Formula & Space group & Case & Functional & Remark & Result & lab value \\
\hline
rhombohedral RbIO3 & #160 & - & DFT-r2SCAN & - & calculated band gap 3.24 eV & optical gap = 4.0 eV (at an unstated temperature) \\
monoclinic La4Se3OAt4 & #8 & - & r²SCAN+D3(BJ) & without LO-TO splitting & highest Γ-point phonon frequency 397 cm^-1 & - \\
orthorhombic TaWMo4 & #65 & biaxial ε_∥ = -2%, (010) plane & DFT-PBEsol & - & wavenumber of the lowest-lying optical phonon at the Brillouin zone centre (negative if imaginary) 143.6 cm^-1 & - \\
tetragonal PdNi2Ga & #123 & biaxial ε_∥ = +1.6%, (110) plane & HSEsol & - & electronic DOS in a window of about ±0.2 eV centered on the Fermi energy 0.243 states/eV per atom; spin polarization ratio near the Fermi energy -0.18 %; maximum local spin moment 0.752 Bohr magnetons; strain energy per atom 6.150 meV/atom; avg. in-plane stress (+ = tension) 5.154 GPa & - \\
tetragonal KNbO3 & #99 & +1% [001] uniaxial strain & SevenNet-l3i5 (machine-learned potential) & without LO-TO splitting & highest Γ-point phonon frequency 648 cm^-1 & unstrained KNbO3 (orthorhombic perovskite, Amm2): highest zone-centre phonon = 601 cm⁻¹ (ceramic, Raman) \\
orthorhombic La2Al2O2Se3S & #26 & - & optB88-vdW & - & calculated band gap 1.61 eV & - \\
montroydite (HgO) & Pnma & - & DFT (LDA) & doubtful: it includes the strain energy of another functional's geometry & structural energy difference relative to the P3221 form -3.02 meV/atom & - \\
tetragonal ZrHf2Ru & #99 & - & DFT-r2SCAN & - & atomic volume 19.7 Å3/atom & - \\
trigonal ZrSiC2 & #156 & - & SOGGA11 & - & atomic volume 13.2 Å3/atom & - \\
rhombohedral CaLaNO & #160 & - & HSE06+BSE & doubtful & binding energy E_b of the lowest-energy direct exciton 0.304 eV; refractive index at λ = 589 nm from the Bethe–Salpeter equation 2.595 & - \\
LN-type ZnTiO3 & - & -4.5% uniaxial deformation along [0001], cell otherwise fixed & DFT-PBEsol & - & wavenumber of the lowest-lying optical phonon at the Brillouin zone centre (negative if imaginary) 128.4 cm^-1; mean high-frequency relative permittivity 6.353; mean long-wavelength refractive index 2.521; birefringence (n_e − n_o) -0.162 & - \\
rhombohedral KLu2NbO6 & #146 & - & DD-RSH-CAM & - & calculated direct gap E_g,dir 6.827 eV & - \\